Simulation summary

- Y3Cu4Zn2 in C2/m, (010) surface, 8.5 Å film: r2SCAN+rVV10 calculated bandgap energy 0.00 eV
- Pb₃CdS₄ in Imm2: DD-RSH-CAM calculated largest spacing between adjacent energy levels near the Fermi level 1.432 eV, calculated highest occupied to lowest unoccupied eigenvalue gap 1.432 eV
- MnIr₄ in I4/m: SevenNet-l3i5 (machine-learned potential) (remark: not the ground state) formation energy -0.13 eV atom⁻¹
- LaRhAsF in P4/nmm, (101) surface, 7.3 Å film: DFT-PBEsol surface energy γ 1.22 J/m2
- chalcopyrite ZnSnAs₂, Si-for-Sn substitution (SiSn), 1/8 substitution: SG4 substitutional energy 0.10 eV
- Ti2VMo5 in I4/mmm, Ta substituting for V, 1 in 4: r2SCAN+SOC density of electronic states g(E) within roughly 0.4 eV on either side of the Fermi level 1.009 states/eV per atom
- La₃Co₂Ge₄ in C2/m, As-for-Ge substitution (AsGe) (3-fold site), 1/12 substitution: DFT (r2SCAN) unit-cell parameter a 11.56 Å, b 4.188 Å, length of lattice vector c 8.277 Å, doped-site bond distance d_avg, averaged over the 3 nearest neighbours 2.342 Å, relative change in volume per atom -0.240 %
- Rb₂NaLaF₆ in I4/m: PET-MAD-S 1.6 (machine-learned potential) average volume per atom 18.6 Å3/atom
- Pd₂P in Cmc2₁: DFT-PBEsol average volume per atom 14.2 Å3/atom
- LaRh₂B₂N in I4/mmm, neutral antisite B on the Rh sublattice (BRh), 30-site supercell: DFT (r2SCAN) average outward relaxation of the first-neighbor shell around the defect -0.122 Å, greatest distance moved by any host atom 0.138 Å
- ordered Mg₀.₂₅Zn₀.₇₅O(100) slab in C2/m, t_film = 11.0 Å: HSEsol calculated direct band gap 3.216 eV [experiment: Mg0.25Zn0.75O (alloy, P63mc): band gap 3.83 eV (film, optical absorption)]
- SnSi₃CGe₃(010) slab in Amm2, t_film = 20.6 Å: DFT (r2SCAN) (remark: doubtful: it includes the strain energy of another functional's geometry) surface energy γ 0.44 J/m2
- Sc₂W₂C₃(001) slab in C2/m, t_film = 10.3 Å: DFT (r2SCAN) density of electronic states g(E) within roughly 0.2 eV on either side of the Fermi level 0.614 states/eV per atom
- CaCrO₃ in Pnma: vdW-DF-C09 (remark: not the ground state) density of electronic states g(E) within roughly 0.4 eV on either side of the Fermi level 0.529 states/eV per atom, spin polarization near the Fermi level 93.21 %, highest spin moment of any atom 1.850 μB [experiment: ordered moment 1.2 μB (perovskite, for Cr, quoted experimental value)]
- Ga₃PAs₂ in C2/m: DFT (r2SCAN) bulk modulus B 87 GPa
- Ta₄Rh(110) slab in I4/m, t_film = 10.1 Å: hybrid DFT (HSE06) density of electronic states g(E) within roughly 0.2 eV on either side of the Fermi level 0.897 states/eV per atom